Computed values

- InAl<sub>2</sub>GaPAs<sub>3</sub> (Pm), +0.5% biaxial strain in the (001) plane: HSE06@PBE computed minimum vertical band gap 1.813 eV
- MgZn5Se3Te3 (P3m1), on the lattice of CdZn5Se3Te3: DFT-PBEsol computed minimum vertical band gap 0.593 eV
- Sn<sub>2</sub>Ge<sub>2</sub>SSe<sub>2</sub>Te (Pm), at 4.5 GPa: HSE06@PBE (remark: doubtful: the step to a band edge, which was taken from another method's bands, may not hold here) computed minimum vertical band gap 0.544 eV
- Y2TaNbO8 (C2), -1.5% uniaxial strain along [010]: mBJ computed minimum vertical band gap 4.727 eV
- Pb<sub>2</sub>SnTiO<sub>6</sub> (Fm-3m): r²SCAN0 computed minimum vertical band gap 5.319 eV
- naquite (iron monosilicide), +2.4% uniaxial strain along [001]: GW (G0W0 from PBEsol) (remark: doubtful: the step to a band edge, which was taken from another method's bands, may not hold here) computed minimum vertical band gap 0.149 eV; vs observed: unstrained FeSi (P213): smallest direct gap 0.08 eV (single crystal, 4.2 K, infrared reflectivity and THz spectroscopy)
- TaNbO<sub>5</sub> (Pm), -2% uniaxial strain along [001]: mBJ computed minimum vertical band gap 3.616 eV
- Al<sub>2</sub>AsSb (P-4m2): GW (G0W0 from PBE) computed minimum vertical band gap 1.213 eV
- CdHgZnS<sub>3</sub> (P3m1): PBE0 computed minimum vertical band gap 2.032 eV
- ScGe<sub>2</sub>SbTe<sub>5</sub> (P3m1), at 4 GPa: hybrid DFT (HSE06) (remark: doubtful: the step to a band edge, which was taken from another method's bands, may not hold here) computed minimum vertical band gap 0.371 eV
- LiSrP (P-62m), on the lattice of LiBaP: HSE06@PBE computed minimum vertical band gap 2.206 eV
- LiBiO3 (R-3), on the lattice of LiNbO3: HSE06@PBE computed minimum vertical band gap 3.184 eV; vs observed: unstrained LiBiO3 (Pccn): optical gap 1.8 eV (diffuse reflectance)
- WTe2 (R3m): PBE0@PBE computed minimum vertical band gap 2.301 eV
- AlB<sub>3</sub>N<sub>4</sub> (Imm2), at 3 GPa: GLLB-SC computed minimum vertical band gap 5.501 eV
- B<sub>4</sub>P<sub>3</sub>N (P-43m): DFT (r2SCAN) computed minimum vertical band gap 0.771 eV
- K<sub>2</sub>CuAs (Cmcm), at 4.5 GPa: DFT-PBE computed minimum vertical band gap 1.185 eV